Calculated properties

1. trigonal Ge3Si (space group P3m1), +5.4% [1-100]/[0001] shear strain: GGA-PBE strain energy 8.268 meV/atom, shear stress 2.145 GPa
2. tetragonal InGaO3 (space group I4/mcm): GGA-PBE CBM effective mass 0.12 m_0
3. trigonal Al2InN3 (space group P-3m1), (0001) biaxial strain, ε = +2%: PET-OMat-S (machine-learned potential) mean atomic volume 10.3 Å³/atom
4. trigonal WTiSSe3 (space group P3m1), (0001) biaxial strain, ε = -3%: PBE+D3(BJ) mean atomic volume 18.8 Å³/atom
5. orthorhombic InBN2 (space group Pmmn): rev-vdW-DF2 enthalpy of formation -0.08 eV per atom
6. orthorhombic TiTaN (space group Cmmm), constrained to the TiMoN lattice: r²SCAN DOS within ~0.2 eV of EF 0.491 states/eV per atom
7. LaTe (space group Pm-3m): r²SCAN mean atomic volume 30.7 Å³/atom; vs experimental value: LaTe (Fm-3m): volume 33.22 Å³/atom (diffraction)
8. CsCl-type iron rhodium, (001) biaxial strain, ε = -1.5%: GGA-PBEsol mean atomic volume 12.9 Å³/atom; vs experimental value: unstrained FeRh (Pm-3m): volume 13.41 Å³/atom (diffraction)
9. Ti6InAlC2 (space group P4/mmm): GGA-PBEsol (remark: without LO-TO splitting) top zone-centre optical mode 687 cm-1
10. orthorhombic Sc2GaN3 (space group Immm), +2.4% strain applied along the [100] axis: GGA-PBEsol largest Ga–ligand distance in the first coordination shell 2.214 Å, mean transverse normal strain -0.500 %
11. orthorhombic ZrPtSi (space group Pnma), +2.25% [100]/[001] shear strain: GGA-PBE strain energy 2.690 meV/atom, shear stress 2.330 GPa
12. Zn4SnSiO8 (space group F-43m), +1.2% shear strain between [110] and [001]: r²SCAN (remark: doubtful) directionally averaged hole effective mass (harmonic mean) 2.371 m_0
13. WReS3Se, sheet, -1.5% uniaxial strain in its plane, at right angles to a shortest lattice vector: GGA-PBE lattice parameter a 3.198 Å, b lattice parameter 5.474 Å, mean nearest-neighbour (NN) spacing 2.418 Å, distance between the outermost atomic planes 3.445 Å, minimum distance from Se to its nearest neighbors 2.513 Å, largest Se–ligand distance in the first coordination shell 2.555 Å
14. MoSTe, two-dimensional structure: rev-vdW-DF2 in-plane ⟨Y2D⟩ 102.3 N/m
15. monoclinic NaSbBr2Cl2 (space group Pm): PBE+D3(BJ) minimum distance from Cl to its nearest neighbors 2.645 Å, largest Cl–ligand distance in the first coordination shell 2.895 Å
16. NiO (space group R-3m), +2.4% uniaxial strain along [0001]: revPBE (remark: doubtful: the k-points may have missed a band edge, or a crossing of bands) CBM effective mass 0.99 m_0
17. trigonal WMo3N4 (space group P-3m1), (0001) biaxial strain, ε = +1.5%: PW91 DOS within ~0.2 eV of EF 0.395 states/eV per atom
18. Cr3Fe3Sn2 (space group P-6m2), +2% uniaxial strain along [0001]: WC DOS within ~0.2 eV of EF 0.709 states/eV per atom, spin polarization around the Fermi energy 18.44 %, largest on-site spin moment 2.223 μ_B
19. rhombohedral Cd7S6Se (space group R3m): GGA-PBE mean atomic volume 26.6 Å³/atom
20. tetragonal Ca2TiTaO6 (space group P4/mmm), under 12 GPa: GGA-PBE mean atomic volume 11.7 Å³/atom
21. rhombohedral Rb4PtPd (space group R-3m): GGA-PBEsol (remark: without LO-TO splitting) top zone-centre optical mode 78 cm-1
22. VSnSe4, two-dimensional structure, -0.5% in-plane uniaxial strain perpendicular to the shortest lattice vector: GGA-PBEsol lattice parameter a 3.483 Å, b lattice parameter 6.532 Å, mean nearest-neighbour (NN) spacing 2.524 Å, distance between the outermost atomic planes 3.129 Å, minimum distance from Se to its nearest neighbors 2.473 Å, largest Se–ligand distance in the first coordination shell 2.710 Å
23. cubic barium metatitanate (space group Pm-3m), +1.6% biaxial strain in (001), no Poisson relaxation: GW (G0W0@PBE) calculated lowest direct band-gap energy E_dir 3.053 eV; vs experimental value: unstrained BaTiO3 (Pm-3m): band gap 3.41 eV (thermal gap from high-temperature equilibrium conductivity (above 600 C), conductivity minimum vs PO2)
24. TaNb3P4 (space group C2/m): GGA-PBEsol D_calc 7.612 g/cc, mean nearest-neighbour (NN) spacing 2.457 Å, lattice parameter a 11.77 Å, b lattice parameter 3.532 Å, cell length c 6.199 Å, conventional unit-cell parameter β 98.88 °
25. rhombohedral Mn2SSe (space group R-3m), (0001) biaxial strain, ε = +4.5%: GGA-PBEsol lattice strain perpendicular to the (0001) planes -4.097 %
26. H2MnO2, two-dimensional structure, +1% equibiaxial in-plane strain: GGA-PBEsol total magnetic moment per atom 1.00 Bohr magnetons per atom
27. monoclinic In8PAs7 (space group Pm): HSE calculated lowest direct band-gap energy E_dir 0.267 eV
28. trigonal Ga2AlN3 (space group P3m1), +1.5% strain applied along the [11-20] axis: PW91 CBM effective mass 0.19 m_0
29. rhombohedral FeRuCo6Si8 (space group R3): GGA-PBE total magnetic moment per atom 0.10 Bohr magnetons per atom
30. nickeline (NiAs) (space group P63/mmc): r²SCAN+rVV10 DOS within ~0.2 eV of EF 0.465 states/eV per atom, mean Fermi velocity ⟨vF⟩ 6.511 10⁵ m/s
31. orthorhombic Ca3GeS (space group Imma): DFT-LDA calculated energy band gap 0.48 eV
32. trigonal Cd2ZnCl6 (space group P-3m1): PBE+D3(BJ) mean atomic volume 23.8 Å³/atom